Compound, Symmetry, System, Theory, Result, observed
Nb6SbAl, #200, on the lattice of Nb6WAl, WC, N(E) within ~0.2 eV of EF 1.342 states/eV per atom, -
Bi2Sb2SSeTe4, Cm, -1% uniaxial strain along [001], r2SCAN+D3(BJ), calculated electronic band gap 0.6 eV, -
AlSbAs2, #8, -, GGA-PBEsol, aggregate compressional wave velocity VP 4.609 km/s; S-wave velocity of the polycrystalline material 2.606 km/s; Debye temperature from elastic constants 308.1 K, -
TiSnPt2S7Te, #8, -, OFR2, calculated electronic band gap 0.4 eV, -
NbZr2C, #63, "+3% biaxial strain in the (010) plane, other dimensions held", HSE, calculated electronic band gap 0.0 eV, -
RbNaSn2Cl6, R3, -, PET-MAD-S 1.6 (machine-learned potential), arithmetic mean of the Voigt and Reuss shear moduli 3.14 GPa; Young's modulus (Voigt–Reuss–Hill average) 8.25 GPa; C11 14.86 GPa; C12 8.32 GPa; C13 5.02 GPa; C33 7.10 GPa, -
Rh2MnAl, #123, -, r²SCAN, N(E) within ~0.2 eV of EF 0.475 states/eV per atom; Fermi-surface average of vF 3.890 10⁵ m/s; near-EF spin polarization 43.79 %; maximum local spin moment 3.869 μB, -
Sr2CuInO3S, #129, -, evGW0@r2SCAN, calculated smallest valence-to-conduction band gap at the same k-point 1.917 eV, "band gap = 2.29 eV (powder, diffuse reflectance)"
Mg6CdO7, #166, -, GGA-PBEsol, arithmetic mean of the Voigt and Reuss shear moduli 104.9 GPa; Young's modulus (Voigt–Reuss–Hill average) 257.4 GPa; C11 304.5 GPa; C12 84.22 GPa; C13 76.36 GPa, -
rock-salt InP, #225, +1% biaxial strain in the (110) plane, GGA-PBEsol, N(E) within ~0.2 eV of EF 0.537 states/eV per atom; Fermi-surface average of vF 7.393 10⁵ m/s; strain energy 2.055 meV per atom; average in-plane stress (σxx + σyy)/2 (tensile > 0) 1.553 GPa, -
PbSc2RuO6, #146, +2% biaxial strain in the (0001) plane, HSE, magnetization M 0.2 Bohr magnetons per atom, -
NbPS, #71, -, r²SCAN, frequency of the lowest Γ-point optical mode (negative values denote imaginary frequencies) 130.5 cm⁻¹, -
Al2TeSe4, #87, at 0.5 GPa, HSE, calculated smallest valence-to-conduction band gap at the same k-point 2.622 eV, -
TaWAl, #42, -, r²SCAN, electron-phonon coupling constant λ 0.329; average distance an electron travels between collisions at 300 K 7.237 nm, -
TlSbCl6, C2/m, -, GGA-PBEsol, theoretical density 3.570 g/cm3; mean nearest-neighbour (NN) spacing 2.507 Å; lattice constant a 9.749 Å; unit-cell parameter b 7.729 Å; cell length c 8.200 Å; cell angle beta (conventional cell) 125.8 deg, -
In2Ga4AlSb7, #44, -, DFT-LDA, V/N 30 Å^3/atom, -